r²SCAN gives ScSbO4 [I4_1md] a κ_lat along the a axis at room temperature from the phonon Boltzmann equation in r2SCAN of 18.39 W/mK, a phonon thermal conductivity along b at room temperature from r²SCAN Boltzmann transport calculations of 18.39 W/mK, a lattice contribution to the c-axis thermal conductivity at room temperature from Boltzmann transport theory at the r2SCAN level of 22.05 W/mK, a phonon MFP at 50% of cumulative κ_L at room temperature from the Boltzmann transport equation with r2SCAN of 74.5 nm, an average LTC at room temperature excluding isotope scattering, from r2SCAN Boltzmann transport calculations of 19.68 W/mK and a relative weight of four-phonon processes in the scattering of heat-conducting phonons at room temperature (r2SCAN Boltzmann transport) of 3.1 %. r²SCAN predicts that GdIr3O6 [C2/m] has a V/N of 12.9 A^3/atom. r²SCAN gives PbTa2O6 [Pnma] a calculated energy gap of 3.10 eV. HSE06 predicts that CuKSiTe3 [P2_13] has a calculated min. direct gap of 2.01 eV. r2SCAN+rVV10 gives In3ZnN4 [P-43m] a V/N of 14.5 A^3/atom. r²SCAN gives WSn2BaO6 [R-3] a calculated energy gap of 2.25 eV. r2SCANh gives calcium manganese oxide [Pnma] a calculated energy gap of 2.40 eV. Experimentally, it has an optical gap of 1.55 eV (at room temperature, from the onset of optical conductivity). vdW-DF-cx gives SiSeS [P21/c] a V/N of 24.6 A^3/atom. phonons at Γ and the response to a field (r2SCAN) gives SnKSb [P3m1] (temperature: 600, bands: hse06, carriers: electrons, doping: 19) a static relative permittivity supplied to AMSET of 12.9 and an effective polar optical phonon energy of 15 meV. r2SCAN+rVV10 predicts that ordered Ge1.5Si0.5Te3 [P1] has a B_0 of 14 GPa. r2SCAN+rVV10 gives MoB2S4 [R3m] a B_0 of 58 GPa. HSE06 predicts that Ga9Mn8Li8SbTe24 [I-4m2] has a V/N of 30.6 A^3/atom. r2SCAN+U gives VO2F [Pmma] a calculated energy gap of 1.54 eV. PBEsol predicts that AgBa2O3 [Immm] has a modulus of rigidity of 40 GPa and a Young's modulus E of 104 GPa. HSE06 gives Na3Ca4(PO4)3(TeO3) [P63] a calculated min. direct gap of 6.25 eV and a calculated band gap including spin-orbit coupling of 6.23 eV. r²SCAN predicts that Y2Sr2NaAsS4 [C2/m] has a modulus of rigidity of 38 GPa and a Young's modulus E of 94 GPa.